{"compound": "Mg3 O4 Zn1", "space_group": "Cmmm, #65", "system": "uniaxial ε_[010] = -2.4%, ε⊥ = 0", "method": "HSE06@PBE", "computed E_gap [eV]": 5.2}
{"compound": "Al2 O5 Zr1", "space_group": "Cmcm, #63", "system": "(001)-plane biaxial strain: +3%", "method": "LAK", "computed E_gap [eV]": 5.2}
{"compound": "CdZnTe2", "space_group": "Cm", "system": "+3% biaxial strain in the (001) plane", "method": "PBEsol+D3(BJ)", "computed E_gap [eV]": 0.6}
{"compound": "Li4 O8 Se1 Te1", "space_group": "Amm2, #38", "system": "(001)-plane biaxial strain: -3%", "method": "PBEsol", "computed E_gap [eV]": 2.3}
{"compound": "Fe2 Mn1 Ni6 Pd3", "space_group": "Pmm2, #25", "system": "(001)-plane biaxial strain: +2.4%", "method": "optB88-vdW", "computed E_gap [eV]": 0.0}
{"compound": "cubic SrSnO3", "method": "GW (G0W0@LDA)", "computed E_gap [eV]": 3.2, "observed": "SrSnO3 (orthorhombic perovskite, Pnma): band gap = 4.27 eV (indirect)"}
{"compound": "I1 O4 P1 Y4", "space_group": "C2/m, #12", "method": "PBEsol", "computed E_gap [eV]": 0.3}
{"compound": "Te2 W1", "system": "two-dimensional structure", "method": "PBE0@PBE", "computed E_gap [eV]": 2.0}
{"compound": "Ag1 Au1 Mg2", "space_group": "Fm-3m, #225", "system": "(111)-plane biaxial strain: -3%", "method": "PBE", "computed E_gap [eV]": 0.0}
{"compound": "Hf1 O8 Ti1 Zr2", "space_group": "I-4, #82", "method": "PBEsol", "computed E_gap [eV]": 3.4}
{"compound": "Cu3 In1 O7 Sr2", "space_group": "Pmmm, #47", "system": "external pressure of 8 GPa", "method": "PBEsol", "computed E_gap [eV]": 0.0}
{"compound": "Se1 Sn4 Te3", "system": "two-dimensional structure", "method": "HSEsol", "computed E_gap [eV]": 1.1}
{"compound": "Ge3 O12 Pb3 W1", "space_group": "R3, #146", "method": "HSE06@PBE", "computed E_gap [eV]": 4.9}
{"compound": "Al1 Cu2 Ti3", "space_group": "Pmmn, #59", "system": "uniaxial strain ε = +2.4% along [010]", "method": "LDA", "computed E_gap [eV]": 0.0}
{"compound": "cubic SrF2", "space_group": "Fm-3m, #225", "method": "GW (G0W0@PBE)", "computed E_gap [eV]": 10.0}
{"compound": "CuAu-ordered Ga2PAs", "system": "uniaxial strain ε = -0.5% along [001]", "method": "HSE06@PBE", "computed E_gap [eV]": 1.9, "observed": "unstrained Ga2PAs (alloy, F-43m): band gap = 2.0 eV (300 K)"}